uranium monoarsenide [P63/mmc, hexagonal], initialized in the wurtzite phase / DFT (LDA) / net magnetic moment μ: 1.32 μB per atom
SnMnSb2O8 [Cmmm, orthorhombic] / rMS-RPBEl (remark: not the ground state) / net magnetic moment μ: 0.41 μB per atom
Sr2FeNbO6 [C2/m], +2.4% uniaxial strain along [010], other dimensions held / hybrid DFT (HSE06) (remark: not the ground state) / net magnetic moment μ: 0.50 μB per atom
Fe4VHf3 [P4/mmm, tetragonal] / DFT (r2SCAN) (remark: doubtful) / net magnetic moment μ: 0.29 μB per atom
triiron aluminide [Fm-3m, cubic], under biaxial strain of +2% in the (111) plane / DFT (LDA) / net magnetic moment μ: 1.30 μB per atom; vs experiment: unstrained Fe3Al (Fm-3m): saturation moment per atom 1.3 μB
Ni3Pt4Co [I4/mmm, tetragonal] / TASK / net magnetic moment μ: 0.82 μB per atom
VTiHfSe6 [Cm, monoclinic], [010] axis strained uniaxially by -3% / HSE06+D3(BJ) / net magnetic moment μ: 0.17 μB per atom
Fe5Hf [F-43m, cubic], under biaxial strain of -1% in the (001) plane / hybrid DFT (HSE06) / net magnetic moment μ: 2.03 μB per atom
VTiO4 [I41md, tetragonal], uniaxial [100] strain of +2%, laterally clamped / DFT (PBEsol) / net magnetic moment μ: 0.17 μB per atom
C4H14I2CoN2O6 [P21/c] / WC / net magnetic moment μ: 0.10 μB per atom
MnTlBr3 [Pm-3m, cubic] / DFT (LDA) / net magnetic moment μ: 0.00 μB per atom
MnRb2CsO4 [I-42m, tetragonal] / AM05 / net magnetic moment μ: 0.25 μB per atom
LiFeSe2 [I-42d] / DFT (r2SCAN) (remark: not the ground state; doubtful: it relaxed to a cell whose proportions differ from the given one's by over 8%) / net magnetic moment μ: 1.23 μB per atom
AlB2-type chromium diboride [P6/mmm, hexagonal] / DFT (r2SCAN) / net magnetic moment μ: 0.67 μB per atom
SnVW2S8 [Imm2, orthorhombic], under biaxial strain of -0.75% in the (010) plane / rVV10 / net magnetic moment μ: 0.10 μB per atom
awaruite (FeNi3), under biaxial strain of +1.5% in the (111) plane / hybrid DFT (HSE06) / net magnetic moment μ: 1.52 μB per atom; vs experiment: unstrained FeNi3 (Pm-3m): saturation moment per atom 1.183 μB (magnetic induction)
CoIr9Ru2 [P4/mmm, tetragonal], under biaxial strain of -0.5% in the (100) plane / DFT (PBEsol) (remark: doubtful) / net magnetic moment μ: 0.05 μB per atom
Al2CoIr2FeZr2 [P-4m2, tetragonal], using the Ti2FeIr2CoAl2 cell parameters / DFT (PBEsol) / net magnetic moment μ: 0.09 μB per atom
Au2Ni [C2/m, monoclinic] / DFT (PBEsol) / net magnetic moment μ: 0.09 μB per atom
Co3FeGe [Cmcm, orthorhombic], under an applied pressure of 6 GPa / r2SCAN+rVV10 / net magnetic moment μ: 1.48 μB per atom
NbTiCrN3 [I4mm, tetragonal] / DFT (r2SCAN) (remark: not the ground state) / net magnetic moment μ: 0.45 μB per atom
Ga2Co2Se5 [P-3m1, trigonal], under an applied pressure of 4.5 GPa / DFT (LDA) / net magnetic moment μ: 0.11 μB per atom
CuCoRuTi3 [I4/mmm, tetragonal], under biaxial strain of +1.5% in the (001) plane / DFT (PBEsol) / net magnetic moment μ: 0.10 μB per atom
Co5Ti [Cm, monoclinic], under biaxial strain of +0.75% in the (010) plane / DFT (PBEsol) / net magnetic moment μ: 0.86 μB per atom
MoNbO5 [Amm2, orthorhombic], under an applied pressure of 2 GPa / DFT (LDA) / net magnetic moment μ: 0.03 μB per atom
Pu4SeS3 [Pm-3m, cubic], under biaxial strain of +1.6% in the (001) plane / PBEsol+SOC / net magnetic moment μ: 2.50 μB per atom
Ti2WPt3 [P3m1], at 12 GPa / DFT (r2SCAN) / net magnetic moment μ: 0.26 μB per atom
FeLiBr2I2 [C2, monoclinic], under biaxial strain of -0.75% in the (001) plane / hybrid DFT (HSE06) / net magnetic moment μ: 0.00 μB per atom
SrMnCdP [P4/nmm] / DFT (PBEsol) / net magnetic moment μ: 0.33 μB per atom
MoVF6 [R-3, rhombohedral] / HSE12s / net magnetic moment μ: 0.62 μB per atom
Ru2MnAs [P4/mmm, tetragonal], 120° spin-spiral state / DFT (r2SCAN) / net magnetic moment μ: 0.00 μB per atom
TmAgS2 [R-3m, rhombohedral], using the KTmS2 cell parameters / hybrid DFT (HSE06) (remark: doubtful: the cells may be in different spin or electronic states, so their differences needn't come from the stated change) / net magnetic moment μ: 0.50 μB per atom